First-principles data

| Compound | Space group | Functional | Result | experimental value |
|---|---|---|---|---|
| ScBN2 | Pmn2_1 | GGA-PBEsol | density 4.022 g/cm3; mean NN distance 1.651 angstrom; length of lattice vector a 2.910 angstrom; cell length b 5.423 angstrom; c 4.384 angstrom; average nearest-neighbor distance around Sc (CN = 4) 2.139 angstrom | - |
| Nb8C5N | Cmmm | DFT-LDA | density 8.013 g/cm3; mean NN distance 2.143 angstrom; length of lattice vector a 6.208 angstrom; cell length b 8.784 angstrom; c 6.212 angstrom; average nearest-neighbor distance around N (CN = 6) 2.153 angstrom | - |
| BaCaTi2O6 | P4/mmm | GGA-PBE | density 4.947 g/cm3; mean NN distance 2.138 angstrom; average nearest-neighbor distance around Ba (CN = 12) 2.821 angstrom; average nearest-neighbor distance around Ca (CN = 12) 2.775 angstrom | - |
| Y3Ga4AlN8 | C222 | GGA-PBEsol | density 6.229 g/cm3; mean NN distance 2.051 angstrom; length of lattice vector a 6.522 angstrom; cell length b 8.476 angstrom; c 6.604 angstrom; average nearest-neighbor distance around Ga (CN = 6) 2.223 angstrom | - |
| Ca3Ag3AsP2 | P-62m | r²SCAN | density 5.254 g/cm3; mean NN distance 2.776 angstrom; length of lattice vector a 7.086 angstrom; c 4.221 angstrom; average nearest-neighbor distance around P (CN = 9) 2.889 angstrom; average nearest-neighbor distance around As (CN = 9) 2.844 angstrom | - |
| Ge2BiSbSe5 | Cm | GGA-PBEsol | density 6.184 g/cm3; mean NN distance 2.659 angstrom; length of lattice vector a 12.78 angstrom; cell length b 5.692 angstrom; c 9.019 angstrom; β angle of the conventional unit cell 134.5 ° | - |
| Si3GeCSn | P1 | GGA-PBEsol | density 4.274 g/cm3; mean NN distance 2.042 angstrom; length of lattice vector a 6.468 angstrom; cell length b 6.492 angstrom; c 6.492 angstrom; average nearest-neighbor distance around Ge (CN = 4) 2.368 angstrom | - |
| Ti3GeAs4O2 | P1 | GGA-PBE | density 3.880 g/cm3; mean NN distance 2.098 angstrom; length of lattice vector a 5.120 angstrom; cell length b 6.979 angstrom; c 7.214 angstrom; ⟨dNN⟩ for Ge 1.849 angstrom | - |
| Zr3TiRe8 | P3m1 | r²SCAN | density 14.69 g/cm3; mean NN distance 2.730 angstrom; length of lattice vector a 5.248 angstrom; c 8.586 angstrom; average nearest-neighbor distance around Zr (CN = 16) 3.113 angstrom; average nearest-neighbor distance around Ti (CN = 16) 3.098 angstrom | - |
| InAlGa2O6 | Cm | GGA-PBE | density 5.470 g/cm3; mean NN distance 1.901 angstrom; length of lattice vector a 12.58 angstrom; cell length b 3.128 angstrom; c 5.979 angstrom; β angle of the conventional unit cell 103.3 ° | - |
| Al2TaNbO8 | Cm | GGA-PBEsol | density 5.306 g/cm3; mean NN distance 1.837 angstrom; length of lattice vector a 15.97 angstrom; cell length b 3.612 angstrom; c 4.945 angstrom; β angle of the conventional unit cell 90.03 ° | - |
| chalcopyrite AgGaSe2 | I-42d | GGA-PBEsol | density 5.696 g/cm3; mean NN distance 2.477 angstrom; length of lattice vector a 5.924 angstrom; c 11.15 angstrom; average nearest-neighbor distance around Se (CN = 4) 2.518 angstrom | density = 5.7 g/cm³ (chalcopyrite, 298 K), a = 5.985, c = 10.9 Å (chalcopyrite, 298 K) |
| Zn2SeS | P-4m2 | DFT-LDA | density 4.985 g/cm3; mean NN distance 2.336 angstrom; average nearest-neighbor distance around S (CN = 4) 2.315 angstrom; average nearest-neighbor distance around Se (CN = 4) 2.398 angstrom | - |
| LiAgCl2 | P4/mmm | GGA-PBEsol | density 4.050 g/cm3; mean NN distance 2.669 angstrom; average nearest-neighbor distance around Li (CN = 6) 2.670 angstrom; average nearest-neighbor distance around Ag (CN = 6) 2.670 angstrom | - |
| Ba4SrCdO6 | Pmmm | GGA-PBEsol | density 6.284 g/cm3; mean NN distance 2.566 angstrom; length of lattice vector a 3.718 angstrom; cell length b 5.344 angstrom; c 11.24 angstrom; average nearest-neighbor distance around Sr (CN = 6) 2.594 angstrom | - |
| Mg7GeN6 | Ibam | GGA-PBE | density 3.215 g/cm3; mean NN distance 2.023 angstrom; length of lattice vector a 5.520 angstrom; cell length b 10.44 angstrom; c 11.71 angstrom; average nearest-neighbor distance around Ge (CN = 4) 1.872 angstrom | - |
| Sn3Si2GeO12 | P1 | GGA-PBE | density 3.889 g/cm3; mean NN distance 1.754 angstrom; length of lattice vector a 5.172 angstrom; cell length b 5.916 angstrom; c 9.450 angstrom; average nearest-neighbor distance around Si (CN = 4) 1.644 angstrom | - |
| LiMgOs2O6 | R32 | GGA-PBE | density 8.048 g/cm3; mean NN distance 1.959 angstrom; length of lattice vector a 5.261 angstrom; c 13.11 angstrom; average nearest-neighbor distance around Li (CN = 3) 1.965 angstrom; average nearest-neighbor distance around Mg (CN = 3) 1.948 angstrom | - |
| CuAgIn2Se4 | I-4 | GGA-PBE | density 5.486 g/cm3; mean NN distance 2.527 angstrom; length of lattice vector a 6.006 angstrom; c 12.03 angstrom; average nearest-neighbor distance around Cu (CN = 4) 2.449 angstrom; average nearest-neighbor distance around Ag (CN = 4) 2.659 angstrom | - |
| VC | Immm | GGA-PBEsol | density 5.982 g/cm3; mean NN distance 2.059 angstrom; average nearest-neighbor distance around V (CN = 6) 2.060 angstrom | VC (Fm-3m): density = 5.8 g/cm³ |
| Au4BrCl3 | Imm2 | PBE+D3(BJ) | density 7.937 g/cm3; mean NN distance 2.330 angstrom; length of lattice vector a 6.824 angstrom; cell length b 6.912 angstrom; c 8.642 angstrom; average nearest-neighbor distance around Cl (CN = 2) 2.316 angstrom | - |
| TiNi5BSi2 | Amm2 | GGA-PBEsol | density 7.090 g/cm3; mean NN distance 2.202 angstrom; length of lattice vector a 2.645 angstrom; cell length b 11.34 angstrom; c 6.374 angstrom; average nearest-neighbor distance around Ti (CN = 2) 2.268 angstrom | - |
| Ba3SrTa2O9 | P-3m1 | GGA-PBEsol | density 7.205 g/cm3; mean NN distance 2.180 angstrom; length of lattice vector a 5.942 angstrom; c 7.578 angstrom; average nearest-neighbor distance around Ta (CN = 6) 2.013 angstrom | a = 5.95, c = 7.47 Å (powder) |
| AlInB4N6 | Cm | GGA-PBE | density 3.745 g/cm3; mean NN distance 1.589 angstrom; length of lattice vector a 13.04 angstrom; cell length b 2.663 angstrom; c 8.171 angstrom; β angle of the conventional unit cell 122.8 ° | - |
| TaVNb2O10 | Cm | r²SCAN | density 5.167 g/cm3; mean NN distance 1.855 angstrom; length of lattice vector a 7.622 angstrom; cell length b 7.533 angstrom; c 6.799 angstrom; β angle of the conventional unit cell 108.0 ° | - |
| TaNb5C2N4 | Cm | GGA-PBE | density 8.525 g/cm3; mean NN distance 2.100 angstrom; length of lattice vector a 10.60 angstrom; cell length b 5.859 angstrom; c 5.228 angstrom; β angle of the conventional unit cell 119.5 ° | - |
| Ge4HfSn2SiO16 | P1 | GGA-PBEsol | density 4.160 g/cm3; mean NN distance 1.764 angstrom; length of lattice vector a 5.155 angstrom; cell length b 7.565 angstrom; c 10.14 angstrom; average nearest-neighbor distance around Si (CN = 4) 1.635 angstrom | - |
| SnGe2N4 | I-42d | GGA-PBEsol | density 6.131 g/cm3; mean NN distance 1.882 angstrom; length of lattice vector a 7.016 angstrom; c 7.042 angstrom; average nearest-neighbor distance around Sn (CN = 4) 2.040 angstrom; average nearest-neighbor distance around Ge (CN = 4) 1.857 angstrom | - |
| Ga2Al2NAs3 | Pm | GGA-PBE | density 4.417 g/cm3; mean NN distance 2.218 angstrom; length of lattice vector a 6.635 angstrom; cell length b 3.879 angstrom; c 6.681 angstrom; β angle of the conventional unit cell 109.1 ° | - |
| Hf2TiSiO8 | Imm2 | GGA-PBEsol | density 7.221 g/cm3; mean NN distance 1.878 angstrom; length of lattice vector a 6.483 angstrom; cell length b 6.570 angstrom; c 6.056 angstrom; average nearest-neighbor distance around Si (CN = 6) 1.837 angstrom | - |
| Al2GaNb3N8 | Pm | GGA-PBE | density 4.367 g/cm3; mean NN distance 1.913 angstrom; length of lattice vector a 8.134 angstrom; cell length b 3.311 angstrom; c 8.205 angstrom; β angle of the conventional unit cell 117.7 ° | - |
| Mg2CdZn3O6 | C2 | GGA-PBE | density 4.851 g/cm3; mean NN distance 2.006 angstrom; length of lattice vector a 10.42 angstrom; cell length b 4.720 angstrom; c 6.623 angstrom; β angle of the conventional unit cell 107.7 ° | - |